1. L10 FeNi: RPBE V/N 11.7 A^3/atom; vs experimental value: volume = 11.49 Å³/atom (diffraction)
2. B2 AgSc: DFT (PBEsol) V/N 19.4 A^3/atom; vs experimental value: volume = 19.86 Å³/atom (diffraction)
3. monoclinic Co3O6Pd2Pt (space group C2/m): PET-OMAD-S (machine-learned potential) V/N 10.1 A^3/atom
4. tetragonal CuKN2V (space group P-4m2), uniaxial [110] strain of +1%: SevenNet-0 (machine-learned potential) V/N 15.3 A^3/atom
5. wurtzite MnTe (space group P63mc), at 3 GPa: DFT (PBE) V/N 30.5 A^3/atom; vs experimental value: MnTe (P63/mmc) at ambient pressure: volume = 26.62 Å³/atom (diffraction)
6. SnGe3 (space group R3m): DFT (PBE) V/N 27.1 A^3/atom
7. monoclinic AlAs3GaIn (space group Cm): DFT (PBEsol) V/N 24.5 A^3/atom
8. rhombohedral C2N3Nb3Zr2 (space group R3m), at 12 GPa: AM05 V/N 10.8 A^3/atom